Crystal & Space group & System & Method & Remark & Result & experimental value \\
\hline
GaAl3Au2 & Pn-3m & - & PET-OMAD-S (machine-learned potential) & - & Hill-averaged shear modulus GH 28.67 GPa; modulus of elasticity (Hill average) 78.32 GPa; highest zone-center phonon frequency of the computed cell 290.1 cm^-1; mixing energy relative to AuGa2 and AuAl2 in the Fm-3m structure 5.812 meV per atom; Poisson's ratio (Voigt–Reuss–Hill average) 0.366; isotropic aggregate VP 4.042 km s⁻¹ & - \\
In2PN & R3m & - & PET-OMAD-S (machine-learned potential) & - & Hill-averaged shear modulus GH 33.74 GPa; modulus of elasticity (Hill average) 89.44 GPa; elastic constant C11 133.3 GPa; elastic constant C12 55.46 GPa; elastic constant C13 56.37 GPa; elastic constant C33 170.5 GPa & - \\
BeCdSSe & P3m1 & - & PET-OMAD-S (machine-learned potential) & - & Hill-averaged shear modulus GH 25.15 GPa; modulus of elasticity (Hill average) 66.53 GPa; elastic constant C11 82.61 GPa; elastic constant C12 44.61 GPa; elastic constant C13 42.53 GPa; elastic constant C33 156.7 GPa & - \\
CdY & Pm-3m & - & PET-OMAD-S (machine-learned potential) & - & Hill-averaged shear modulus GH 24.02 GPa; modulus of elasticity (Hill average) 63.29 GPa; elastic constant C11 72.75 GPa; elastic constant C12 50.39 GPa; elastic constant C44 39.82 GPa; Poisson's ratio (Voigt–Reuss–Hill average) 0.318 & - \\
rock-salt RbBr & Fm-3m & - & PBE & - & Hill-averaged shear modulus GH 6.34 GPa; modulus of elasticity (Hill average) 16.14 GPa; elastic constant C11 27.06 GPa; elastic constant C12 4.29 GPa; elastic constant C44 4.19 GPa & shear modulus = 6.46 GPa, Young's modulus = 16.71 GPa (NaCl structure, polycrystal, 298 K, Voigt-Reuss-Hill average of single-crystal constants, from single-crystal elastic constants), C11 = 31.52 GPa (cubic, single crystal, 300 K), C12 = 5 GPa (295 K), C44 = 3.8 GPa (NaCl type, single crystal, 298 K) \\
Cu2Pt & Immm & - & PET-OMAD-S (machine-learned potential) & - & Hill-averaged shear modulus GH 48.77 GPa; modulus of elasticity (Hill average) 134.7 GPa; Poisson's ratio (Voigt–Reuss–Hill average) 0.381; isotropic aggregate VP 4.235 km s⁻¹; isotropic aggregate VS 1.860 km s⁻¹; Debye characteristic temperature from elastic data 268.3 K & - \\
antifluorite magnesium silicide & - & - & PBEsol & - & Hill-averaged shear modulus GH 46.86 GPa; modulus of elasticity (Hill average) 110.2 GPa; elastic constant C11 119.7 GPa; elastic constant C12 24.96 GPa; elastic constant C44 46.51 GPa; Poisson's ratio (Voigt–Reuss–Hill average) 0.175 & shear modulus = 47.6 GPa (Voigt average from measured stiffnesses), Young's modulus = 110 GPa (resonant ultrasound), C11 = 121 GPa, C12 = 22 GPa, C44 = 46.4 GPa (300 K), Poisson's ratio = 0.18 \\
WSiC2 & P6_3mc & - & PET-OMAD-S (machine-learned potential) & - & Hill-averaged shear modulus GH 77.20 GPa; modulus of elasticity (Hill average) 207.8 GPa; elastic constant C11 338.8 GPa; elastic constant C12 149.2 GPa; elastic constant C13 153.5 GPa; elastic constant C33 453.4 GPa & - \\
LaAg & Pm-3m & - & r2SCAN & doubtful & Hill-averaged shear modulus GH 15.22 GPa; modulus of elasticity (Hill average) 41.81 GPa; Poisson's ratio (Voigt–Reuss–Hill average) 0.373 & - \\
zircon-type ZrSiO4 & - & external pressure of 20 GPa & PBEsol & - & Hill-averaged shear modulus GH 111.3 GPa; modulus of elasticity (Hill average) 298.1 GPa; elastic constant C11 562.7 GPa; elastic constant C12 132.2 GPa; elastic constant C13 210.1 GPa & ZrSiO4 (zircon, I41/amd) at ambient pressure: shear modulus = 109 GPa (single crystal, 298 K, isotropic average, nonmetamict), Young's modulus = 207 GPa (ceramic, sintered, 5-15% porosity), C11 = 424.3 GPa (single crystal, 298 K, nonmetamict), C12 = 69.7 GPa (single crystal, 298 K, nonmetamict), C13 = 149.5 GPa (single crystal, set iii of three) \\
Sr6SnPbO2 & Fm-3m & - & PBEsol & - & Hill-averaged shear modulus GH 38.46 GPa; modulus of elasticity (Hill average) 90.92 GPa; highest zone-center phonon frequency of the computed cell 321.3 cm^-1; mixing energy relative to Sr3PbO and Sr3SnO in the Pm-3m structure 0.263 meV per atom; Poisson's ratio (Voigt–Reuss–Hill average) 0.182; isotropic aggregate VP 4.244 km s⁻¹ & - \\
RhSc & R-3m & - & PBEsol & - & Hill-averaged shear modulus GH 61.79 GPa; modulus of elasticity (Hill average) 163.6 GPa; elastic constant C11 237.4 GPa; elastic constant C12 112.8 GPa; elastic constant C13 113.1 GPa; elastic constant C33 236.7 GPa & - \\
SrPbF4 & P4/mmm & - & PET-OMAD-S (machine-learned potential) & - & Hill-averaged shear modulus GH 24.97 GPa; modulus of elasticity (Hill average) 67.38 GPa; highest zone-center phonon frequency of the computed cell 329.3 cm^-1; Poisson's ratio (Voigt–Reuss–Hill average) 0.349; isotropic aggregate VP 4.163 km s⁻¹; isotropic aggregate VS 2.005 km s⁻¹ & - \\
B3Sb2As & Imm2 & - & PET-OMAD-S (machine-learned potential) & - & Hill-averaged shear modulus GH 76.09 GPa; modulus of elasticity (Hill average) 184.8 GPa; highest zone-center phonon frequency of the computed cell 651.9 cm^-1; mixing energy relative to BAs and BSb in the F-43m structure 31.55 meV per atom; Poisson's ratio (Voigt–Reuss–Hill average) 0.215; isotropic aggregate VP 5.933 km s⁻¹ & - \\
SrBaF4 & P4/mmm & - & PBEsol & - & Hill-averaged shear modulus GH 29.51 GPa; modulus of elasticity (Hill average) 77.26 GPa; highest zone-center phonon frequency of the computed cell 342.2 cm^-1; mixing energy relative to SrF2 and BaF2 in the Fm-3m structure 13.43 meV per atom; Poisson's ratio (Voigt–Reuss–Hill average) 0.309; isotropic aggregate VP 4.745 km s⁻¹ & - \\
tetragonal lead titanate & - & - & PBEsol & - & Hill-averaged shear modulus GH 41.72 GPa; modulus of elasticity (Hill average) 105.0 GPa; elastic constant C11 240.7 GPa; elastic constant C12 103.4 GPa; elastic constant C13 72.49 GPa & Young's modulus = 81 GPa (298 K), C11 = 235 GPa (perovskite, 300 K, Brillouin scattering), C12 = 97 GPa (perovskite, 300 K, Brillouin scattering), C13 = 70 GPa (tetragonal) \\
O3-RhNaO2 & R-3m & - & PBEsol & - & Hill-averaged shear modulus GH 70.20 GPa; modulus of elasticity (Hill average) 178.4 GPa; elastic constant C11 283.1 GPa; elastic constant C12 92.25 GPa; elastic constant C13 74.52 GPa; elastic constant C33 162.7 GPa & - \\
OsRu2Ti3 & P-3m1 & - & PET-OMAD-S (machine-learned potential) & - & Hill-averaged shear modulus GH 108.3 GPa; modulus of elasticity (Hill average) 278.4 GPa; highest zone-center phonon frequency of the computed cell 277.4 cm^-1; mixing energy relative to TiOs and TiRu in the Pm-3m structure 0.266 meV per atom; Poisson's ratio (Voigt–Reuss–Hill average) 0.285; isotropic aggregate VP 5.866 km s⁻¹ & - \\
sodium bifluoride & R-3m & - & PBE & - & Hill-averaged shear modulus GH 10.94 GPa; modulus of elasticity (Hill average) 29.40 GPa; elastic constant C11 42.09 GPa; elastic constant C12 16.39 GPa; elastic constant C13 24.66 GPa & - \\
Mo2Ta & I4/mmm & - & PET-OMAD-S (machine-learned potential) & - & Hill-averaged shear modulus GH 83.68 GPa; modulus of elasticity (Hill average) 224.4 GPa; elastic constant C11 388.1 GPa; elastic constant C12 158.6 GPa; elastic constant C13 162.4 GPa; elastic constant C33 369.8 GPa & - \\
RbK3I4 & Pm-3m & - & PBEsol & - & Hill-averaged shear modulus GH 5.85 GPa; modulus of elasticity (Hill average) 15.06 GPa; highest zone-center phonon frequency of the computed cell 97.19 cm^-1; mixing energy relative to KI and RbI in the Fm-3m structure 4.555 meV per atom; Poisson's ratio (Voigt–Reuss–Hill average) 0.288; isotropic aggregate VP 2.440 km s⁻¹ & - \\
AlInP2 & P-4m2 & -0.8% uniaxial strain parallel to [110] & PBEsol & - & Hill-averaged shear modulus GH 38.12 GPa; modulus of elasticity (Hill average) 98.19 GPa; strain energy 0.315 meV per atom; uniaxial stress (tension positive) -0.544 GPa; Poisson's ratio (Voigt–Reuss–Hill average) 0.288 & - \\
SnGaCaH & P3m1 & - & PET-OMAD-S (machine-learned potential) & - & Hill-averaged shear modulus GH 25.30 GPa; modulus of elasticity (Hill average) 63.97 GPa; elastic constant C11 98.68 GPa; elastic constant C12 36.56 GPa; elastic constant C13 28.32 GPa; elastic constant C33 49.76 GPa & - \\
rock-salt potassium bromide & Fm-3m & - & PET-OMAD-S (machine-learned potential) & - & Hill-averaged shear modulus GH 7.85 GPa; modulus of elasticity (Hill average) 20.02 GPa; elastic constant C11 34.97 GPa; elastic constant C12 4.85 GPa; elastic constant C44 4.91 GPa; Poisson's ratio (Voigt–Reuss–Hill average) 0.276 & shear modulus = 8 GPa (polycrystal, 97% dense), Young's modulus = 26.9 GPa (cubic, single crystal), C11 = 34.9 GPa (single crystal, 298 K), C12 = 5.8 GPa (adiabatic), C44 = 5.2 GPa (NaCl structure, single crystal, 77 K, adiabatic), Poisson's ratio = 0.3 (rocksalt) \\
InPS4 & I-4 & - & PET-OMat-S+D3(BJ) (machine-learned potential) & - & Hill-averaged shear modulus GH 11.98 GPa; modulus of elasticity (Hill average) 30.58 GPa; elastic constant C11 36.34 GPa; elastic constant C12 7.51 GPa; elastic constant C13 23.05 GPa; elastic constant C33 34.94 GPa & C11 = 43.68 GPa (Brillouin scattering), C12 = 8.9 GPa (Brillouin scattering), C13 = 26.6 GPa (Brillouin scattering), C33 = 40.56 GPa (Brillouin scattering) \\
NbHfN2 & P-6m2 & - & SevenNet-0 (machine-learned potential) & - & Hill-averaged shear modulus GH 130.7 GPa; modulus of elasticity (Hill average) 340.6 GPa; elastic constant C11 426.9 GPa; elastic constant C12 165.8 GPa; elastic constant C13 197.0 GPa; elastic constant C33 694.5 GPa & - \\
B2 cesium chloride & - & - & PBE & - & Hill-averaged shear modulus GH 7.48 GPa; modulus of elasticity (Hill average) 19.15 GPa; elastic constant C11 32.50 GPa; elastic constant C12 5.49 GPa; elastic constant C44 4.92 GPa & shear modulus = 10.1 GPa (298 K, Hill average of single-crystal elastic constants, ultrasonic), Young's modulus = 25 GPa (cubic, polycrystal, 293 K), C11 = 36.4 GPa (cesium chloride), C12 = 9 GPa (CsCl type, 298 K), C44 = 8.04 GPa (CsCl type, single crystal, 298 K, adiabatic) \\
AlBaGeH & P3m1 & - & PBEsol & - & Hill-averaged shear modulus GH 39.97 GPa; modulus of elasticity (Hill average) 95.08 GPa; elastic constant C11 129.5 GPa; elastic constant C12 29.88 GPa; elastic constant C13 26.14 GPa & - \\
GaBAs2 & R3m & - & PBEsol & - & Hill-averaged shear modulus GH 64.42 GPa; modulus of elasticity (Hill average) 156.6 GPa; elastic constant C11 174.0 GPa; elastic constant C12 44.70 GPa; elastic constant C13 42.04 GPa & - \\
cubic rubidium telluride & - & - & PBEsol & - & Hill-averaged shear modulus GH 5.68 GPa; modulus of elasticity (Hill average) 14.84 GPa; elastic constant C11 21.07 GPa; elastic constant C12 8.60 GPa; elastic constant C44 5.34 GPa & - \\
antiperovskite Sr3NSb & Pm-3m & - & PET-OMAD-S (machine-learned potential) & - & Hill-averaged shear modulus GH 44.01 GPa; modulus of elasticity (Hill average) 102.2 GPa; elastic constant C11 114.3 GPa; elastic constant C12 18.33 GPa; elastic constant C44 41.52 GPa; highest zone-center phonon frequency of the computed cell 244.6 cm^-1 & - \\
HgCdTe2 & P-4m2 & - & PET-OMAD-S (machine-learned potential) & - & Hill-averaged shear modulus GH 11.16 GPa; modulus of elasticity (Hill average) 30.57 GPa; highest zone-center phonon frequency of the computed cell 146.2 cm^-1; mixing energy relative to CdTe and HgTe in the F-43m structure 3.449 meV per atom; Poisson's ratio (Voigt–Reuss–Hill average) 0.370; isotropic aggregate VP 2.808 km s⁻¹ & - \\